DFT (PBEsol) gives CdMg3O4 (space group Pmm2, no. 25) an E_f of -2.26 eV/atom. DFT (PBEsol) predicts that Cd2GeSe4 (space group I-42m, no. 121) has a mean atomic volume of 27.5 Å3/atom. r2SCAN+rVV10 gives C (carbon) (space group R-3m, no. 166) (-0.5% uniaxial deformation along [0001]) a mean atomic volume of 8.9 Å3/atom. Experimentally, unstrained C (Fd-3m) has a volume of 5.67 Å³/atom (313 K, diffraction). MACE-MPA-0 (machine-learned potential) gives Ru3ZnSn2 (space group P4/mmm, no. 123) (P = 9 GPa) a mean atomic volume of 15.1 Å3/atom. DFT-LDA predicts that RuZrTaN2 (space group R3m, no. 160) has a DOS near EF (about ±0.2 eV) of 0.565 states/eV per atom. DFT (PBEsol) gives KAg3S2 (space group R-3m) an E_f of -0.25 eV/atom. MEAM (force field) predicts that fcc Ir (space group Fm-3m) (-1.5% biaxial strain in the (110) plane) has an energy difference ΔE with respect to the unstrained lattice of 16.07 meV/atom and an average in-plane stress (σxx + σyy)/2 (tensile > 0) of -12.39 GPa. DFT (PBEsol) gives TaMo2 (space group Fd-3m, no. 227) a bulk elastic modulus of 250 GPa. r2SCAN meta-GGA gives RbMg3CdP3 (space group Pmm2, no. 25) an isotropic shear modulus μ (Hill approximation) of 17.25 GPa, a polycrystalline Young's modulus (Hill) of 43.98 GPa, a VRH Poisson's ratio of 0.275, a longitudinal sound speed in the polycrystalline material of 4.250 km s⁻¹ and a polycrystalline shear wave velocity of 2.367 km s⁻¹. r2SCAN meta-GGA predicts that In2Al3PAs4 (space group Imm2, no. 44) has a mean atomic volume of 24.4 Å3/atom. r2SCAN meta-GGA gives Ca4Ga3Ge (space group Pmm2, no. 25) (with the lattice vectors of Sr4Ga3Ge) a DOS near EF (about ±0.2 eV) of 0.561 states/eV per atom. HSE06@PBE gives Ru2GeSi (space group P2_1, no. 4) ((010)-plane biaxial strain: +1.2%) (remark: doubtful) a calculated energy gap of 0.17 eV. Measurements on unstrained RuSi0.5Ge0.5 (alloy, P213) find a band gap of 0.2 eV (electrical transport). WC predicts that Na5InF8 (space group R-3m, no. 166) (C2/m before relaxation) (remark: doubtful: it includes the strain energy of another functional's geometry) has an E_f of -2.68 eV/atom. r2SCAN meta-GGA predicts that SrAuAs (space group P-6m2) (+0.8% biaxial strain in the (0001) plane) has an energy difference ΔE with respect to the unstrained lattice of 1.802 meV/atom and an average in-plane stress (σxx + σyy)/2 (tensile > 0) of 1.496 GPa. PET-OMat-S (machine-learned potential) gives Cd3Hg5S7Se (space group P3m1, no. 156) an E_f of -0.32 eV/atom. r2SCAN meta-GGA predicts that LiCoC4O4 (space group P-43m, no. 215) (P = 6 GPa) has a mean atomic volume of 15.2 Å3/atom. PET-MAD-S 1.6 (machine-learned potential) gives RbInMo2O8 (rubidium indium molybdate) (space group P-3m1, no. 164) a mean atomic volume of 18.8 Å3/atom. In experiments on it, the volume is 18.62 Å³/atom (diffraction). HSE06 hybrid DFT predicts that Cd3ZnS3Se (space group P4/mmm, no. 123) has a DOS near EF (about ±0.2 eV) of 0.035 states/eV per atom. DFT (PBEsol) gives Co5B2 (space group Cmmm) a net magnetic moment μ of 0.67 μB/atom. DFT (PBEsol) predicts that NbPt8 (space group I4/mmm) has an E_f of -0.40 eV/atom. SOGGA gives Ag2GeO3 (silver metagermanate) (space group Imm2, no. 44) (remark: doubtful: it includes the strain energy of another functional's geometry) an E_f of -0.77 eV/atom. AM05 predicts that Sc2Zn (space group I4/mmm) has a DOS near EF (about ±0.2 eV) of 1.344 states/eV per atom and a mean Fermi velocity ⟨vF⟩ of 1.897 10⁵ m/s. SevenNet-0 (machine-learned potential) predicts that Zn2SnSiO6 (space group R3) has a mean atomic volume of 10.2 Å3/atom. SevenNet-l3i5+D3(BJ) (machine-learned potential) predicts that Sn2H7N3O2 (space group P-1) has a lowest optical phonon frequency at Γ (imaginary shown as negative) of 44.69 cm^-1. BEEF-vdW predicts that Ti7In4 (space group R-3m, no. 166) has a DOS near EF (about ±0.4 eV) of 1.322 states/eV per atom and a spin polarisation in the vicinity of the Fermi level of -5.51 %. DFT (PBEsol) gives MgCrH6 (space group R-3) a DOS near EF (about ±0.2 eV) of 0.112 states/eV per atom, a spin polarisation in the vicinity of the Fermi level of -20.95 % and a largest atomic spin magnetic moment of 2.196 μ_B. r2SCAN+rVV10 predicts that Ge8H26Al2N4 (space group P-1, no. 2) has an electron band mass of 0.56 mₑ. HSE06 hybrid DFT gives Ir2Pb5 (space group C2/c, no. 15) a calculated energy gap of 0.00 eV. HSE06 hybrid DFT gives ZrTiSi (space group P4/nmm, no. 129) an E_f of -0.46 eV/atom. r2SCAN meta-GGA gives Ti3Co3NiPtAl2 (space group Cm) (-1.2% uniaxial strain along [010]) a net magnetic moment μ of 0.38 μB/atom. r2SCAN+D3(BJ) predicts that H4CuO2Cl2 (space group Pmna, no. 53) (P = 7.5 GPa) has an a-axis lattice constant of 7.633 Å, a lattice constant b of 3.436 Å, a unit-cell parameter c of 6.769 Å, a calculated density of 3.189 g/cm3, a mean NN distance of 1.304 Å and a minimum first-shell distance around Cl of 1.980 Å. When H4CuO2Cl2 (eriochalcite, orthorhombic, Pmna) at ambient pressure is measured, the density is 2.51 g/cm³. When H4CuO2Cl2 (Pmna) is measured, a = 8.056, b = 3.728, c = 7.395 Å (diffraction, on the paper's own axes). DFT (PBEsol) gives Ag2Cd2InGa (space group Pm, no. 6) ((001)-plane biaxial strain: +1.2%) a DOS near EF (about ±0.2 eV) of 0.312 states/eV per atom, an energy difference ΔE with respect to the unstrained lattice of 1.489 meV/atom and an average in-plane stress (σxx + σyy)/2 (tensile > 0) of 1.040 GPa.